{"compound": "nickel hexathiohypodiphosphate", "space_group": "C2/m, No. 12", "system": "freestanding sheet, 1L", "method": "r2SCAN", "remark": "not the ground state", "ionization potential (IP) [eV]": 5.64, "experiment": "NiPS3 (C2/m): ionisation energy = 6.2 eV (UV photoelectron spectroscopy)"}
{"compound": "Na3LiH4", "space_group": "Pm-3m", "method": "r2SCAN", "remark": "doubtful: the cell and its end members may not have kept one structure", "E_mix (ref. NaH and LiH, both Fm-3m) [meV atom⁻¹]": 40.39}
{"compound": "ZrMn2 Laves phase(10-10) slab", "system": "4.2-Å-thick slab", "method": "PET-OMat-S (machine-learned potential)", "surface energy [J m-2]": 2.10}
{"compound": "PbSb2O6-type strontium metaantimonate(11-20) slab", "system": "8.0-Å-thick slab", "method": "r2SCAN", "conduction band minimum below the vacuum level [eV]": 5.10}
{"compound": "LaBiS3", "space_group": "P3m1", "system": "(11-20) surface, 9.2 Å film", "method": "LAK", "remark": "doubtful: it includes the strain energy of another functional's geometry", "surface energy [J m-2]": 0.29}
{"compound": "GeSb2S2Te2", "space_group": "R3m, No. 160", "system": "freestanding sheet, 1L", "method": "LDA", "remark": "doubtful", "ionization potential (IP) [eV]": 6.36}
{"compound": "ordered W0.5Mo0.5Si2", "space_group": "C2/m, No. 12", "method": "PBE", "unit-cell parameter a [Å]": 8.505, "b [Å]": 3.224, "c lattice constant [Å]": 6.447, "mass per unit volume [g/cc]": 7.962, "average nearest-neighbour interatomic distance [Å]": 2.609, "∠(a, c) of the conventional cell [°]": 112.3}
{"compound": "aluminium antimonide(1 1 0) slab", "system": "8.7-Å-thick slab", "method": "RPBE", "ionization potential (IP) [eV]": 4.92, "experiment": "ionisation energy = 5.15 eV (single crystal, (110) face, photoelectric threshold)"}
{"compound": "ordered In0.5Ga0.5Se", "space_group": "P-6m2, No. 187", "system": "neutral interstitial hydrogen (H_i), 32-atom host supercell, chemical potentials taken from the elemental phases", "method": "PET-OMat-S+D3(BJ) (machine-learned potential)", "E_f [eV]": 0.72}
{"compound": "ordered W0.25Mo0.75", "space_group": "R-3m, No. 166", "method": "PBEsol", "V/N [Å³ per atom]": 15.4}
{"compound": "alpha-BIBO", "space_group": "C2, No. 5", "system": "substitutional tin on the boron site (Sn_B) (3-fold site), substitution level 1/12", "method": "r2SCAN", "energy of substitution [eV]": 4.80}
{"compound": "beta-potassium bismuth disulfide(11-20) slab", "system": "12.3-Å-thick slab", "method": "PBEsol", "average nearest-neighbour interatomic distance [Å]": 2.742, "film thickness (nucleus to nucleus) [Å]": 10.81, "minimum atomic pair distance r_min [Å]": 2.568}